Calculated properties

lithium hexafluorophosphate in R-3, no. 148, +2% biaxial strain in the (0001) plane / GGA-PBE / theoretical VBM–CBM gap 7.5 eV
Pt2GeSi in Pmc21, -0.75% uniaxial strain along [010] / GGA-PBEsol / average DOS within approximately ±0.4 eV of the Fermi level 0.256 states/eV per atom / elastic strain energy 0.521 meV atom⁻¹ / axial stress under uniaxial loading (tensile positive) -1.243 GPa
RuMoGeSi3 in P4mm, no. 99 / PET-OMat-S (machine-learned potential) / compression modulus 171 GPa
WV3P4 in P-3m1, no. 164 / PET-MAD-S 1.6 (machine-learned potential) / formation enthalpy -0.8 eV atom⁻¹
antimony oxybromide, nanosheet / LDA / IP 7.2 eV
copper tungsten sulfide, nanosheet, +4% uniaxial strain in its plane, at right angles to a shortest lattice vector, other dimensions held / GGA-PBEsol / avg. NN distance r_NN 2.259 angstrom / thickness between the outermost atoms 2.542 angstrom / smallest first-neighbour distance of copper 2.310 angstrom / maximum first-shell Cu–neighbour separation r_max 2.332 angstrom
WMo in Ama2, +1.2% uniaxial strain along [010] / PET-OMat-S (machine-learned potential) / elastic strain energy 1.769 meV atom⁻¹ / axial stress under uniaxial loading (tensile positive) 2.922 GPa
beta-NiMn / RPBE / magnetic moment per atom 2.2 Bohr magnetons per atom
Li2AgSb in Cmcm, no. 63, +1.6% biaxial strain in the (001) plane / PET-MAD-S 1.6 (machine-learned potential) / elastic strain energy 1.659 meV atom⁻¹ / ⟨σ_∥⟩ (tension positive) 0.779 GPa
body-centered tetragonal tin in I4/mmm, no. 139 / PET-OMat-S (machine-learned potential) / stiffness matrix element C11 52.19 GPa / stiffness matrix element C12 57.69 GPa / stiffness matrix element C13 34.92 GPa / stiffness matrix element C33 57.14 GPa / stiffness matrix element C44 6.18 GPa
Mo2Co3Ni3 in P4mm, no. 99 / SevenNet-0 (machine-learned potential) (remark: without LO-TO splitting) / top zone-centre optical mode 252 cm^-1
NbMn2Al in Fm-3m, no. 225 / AM05 / magnetic moment per atom 0.5 Bohr magnetons per atom
Ba2Pd4PBi3 in P4mm, no. 99 / GGA-PBE / atomic volume 26 A^3/atom
bismuth selenochloride in Pnma, no. 62, +2.25% shear strain between [010] and [001] / HSE06@PBE / theoretical VBM–CBM gap 2.3 eV
NaSi5 in P-42_1m, no. 113 / GGA-PBEsol / formation enthalpy 0.1 eV atom⁻¹
NbMo3 in Cmmm, no. 65 / GGA-PBEsol / atomic volume 16 A^3/atom
cubic gallium arsenide, +0.75% biaxial strain in the (110) plane / GGA-PBE / D_calc 5.003 g/cc / avg. NN distance r_NN 2.494 angstrom / smallest first-neighbour distance of arsenic 2.494 angstrom / maximum first-shell As–neighbour separation r_max 2.503 angstrom / (110) out-of-plane strain -0.360 % [experimental value: unstrained GaAs (zincblende, F-43m): density = 5.36 g/cm³]
matlockite-type bismuth oxyiodide / GGA-PBE / CBM effective mass 0.27 m_0
fluorite CdF2 in Fm-3m / GGA-PBEsol / ε(0) 9 [experimental value: static permittivity = 8.33 (300 K, 100 kHz to 10 MHz)]
ZrSnSe4, nanosheet, -0.75% biaxial strain in its plane / revPBE / elastic strain energy 1.058 meV atom⁻¹ / average in-plane stress σ_2D (+ tensile, − compressive) -0.527 N/m
RbAg4In6 in P-6m2, no. 187 / SCAN (remark: doubtful: it includes the strain energy of another functional's geometry) / formation enthalpy -0.1 eV atom⁻¹
hexagonal tungsten carbide in P-6m2, no. 187 / GGA-PBE / lattice parameter along the a axis 2.924 angstrom / unit cell dimension c 2.849 angstrom / D_calc 15.41 g/cc / avg. NN distance r_NN 2.209 angstrom / smallest first-neighbour distance of carbon 2.209 angstrom / maximum first-shell C–neighbour separation r_max 2.209 angstrom [experimental value: a = 2.906, c = 2.837 Å (hexagonal WC, ceramic, X-ray diffraction), density = 15.8 g/cm³ (ceramic, sintered)]
zinc pyroarsenate in C2/m, no. 12, +2% uniaxial strain along [010] / r²SCAN / maximum first-shell O–neighbour separation r_max 1.716 angstrom / ⟨ε_⊥⟩ -0.724 %
delafossite CuAlO2 in R-3m / GGA-PBE / ε(0) 10 [experimental value: static permittivity = 5.5 (single crystal, along c, polarized infrared reflectance)]